When Ba2InSbO6 (space group Fm-3m) is calculated with DFT (PBEsol) (remark: without LO-TO splitting), the highest phonon wavenumber at q = 0 (without LO–TO splitting) is 748 1/cm.
When InAl2PAs2 (space group I-4m2, tetragonal) ((001)-plane biaxial strain: -0.75%) is calculated with DFT (PBEsol), the reciprocal of the direction-averaged inverse hole effective mass is 0.203 m0, the ΔE vs. the undeformed cell is 0.856 meV/atom and the average in-plane normal stress (+ tensile, − compressive) is -0.767 GPa.
When ordered Si0.5Ge0.5 (space group Pmma, orthorhombic) ((001)-plane biaxial strain: -1%) is calculated with DFT (PBEsol), the B0 is 86 GPa.
When unstrained SiC (3C, F-43m) is measured, the smallest direct gap is 6.0 eV (298 K). When 3C-SiC (space group F-43m) (-1% uniaxial strain along [110]) is calculated with HSE06 hybrid DFT, the theoretical direct band gap is 5.651 eV.
When B2NP (space group P-4m2) (+3% uniaxial strain along [001]) is calculated with GFN1-xTB (tight binding), the volume per atom is 9.0 A^3/atom.
In the lab, unstrained AlAs (F-43m) shows a band gap of 2.16 eV. When aluminum arsenide (AlAs) (uniaxial strain ε = +3% along [110]) is calculated with DFT (PBEsol), the theoretical band gap is 1.13 eV.
When TiMoC (space group I-4m2, tetragonal) is calculated with DFT (PBEsol), the lowest zone-centre optic mode frequency (negative when imaginary) is 161.6 1/cm, the 300 K lattice-scattering resistivity in the basal plane is 42.70 μΩ·cm, the phonon contribution to the c-axis resistivity at 300 K is 41.56 μΩ·cm, the electron-phonon coupling parameter is 0.380 and the electron mean free path λ (300 K) is 3.863 nm.
We ran DFT (PBEsol) on cubic potassium magnesium chloride and found that its Hill shear modulus is 20.17 GPa, its VRH Young's modulus is 50.78 GPa, its elastic stiffness constant C11 is 66.62 GPa, its elastic stiffness constant C12 is 19.35 GPa and its elastic stiffness constant C44 is 18.13 GPa.
When Ti2RuAl (space group P4/mmm, tetragonal) is calculated with DFT (PBEsol), the elastic stiffness constant C13 is 141.7 GPa, the elastic stiffness constant C33 is 180.2 GPa, the elastic stiffness constant C44 is 76.00 GPa, the polarization-averaged intraband plasma energy is 3.581 eV, the ωp (basal plane) is 3.840 eV and the c-axis Drude plasma frequency is 2.998 eV.
We ran optB88-vdW on TiCoCu2 (space group P4mm, tetragonal) and found that its E_f is -0.13 eV atom⁻¹.
When Pt2Al3 (space group P-3m1, trigonal) ([0001] axis strained by +1%, remaining dimensions unchanged) is calculated with DFT (PBEsol), the 300 K lattice-scattering resistivity in the basal plane is 5.443 μΩ·cm, the phonon contribution to the c-axis resistivity at 300 K is 9.774 μΩ·cm, the electron-phonon coupling parameter is 0.172 and the electron mean free path λ (300 K) is 28.78 nm.
When Hf2TiC2N (space group P-3m1) is calculated with r2SCAN meta-GGA (remark: without LO-TO splitting), the highest phonon wavenumber at q = 0 (without LO–TO splitting) is 674 1/cm.
When fluorite-type cobalt disilicide (uniaxial strain ε = +0.75% along [001]) is calculated with PET-MAD-S 1.6 (machine-learned potential) (remark: without LO-TO splitting), the highest phonon wavenumber at q = 0 (without LO–TO splitting) is 310 1/cm.
When Al2BAs3 (space group I-4m2, tetragonal) ((110)-plane biaxial strain: -0.5%) is calculated with DFT-LDA, the theoretical direct band gap is 0.768 eV.
When β-Sn (space group I41/amd) (+2.4% biaxial strain in the (001) plane, other dimensions held) is calculated with WC (remark: doubtful), the ΔE vs. the undeformed cell is 11.94 meV/atom.
We ran DFT (PBE) on WIr2Al (space group P4/mmm, tetragonal) and found that its E_f is -0.60 eV atom⁻¹.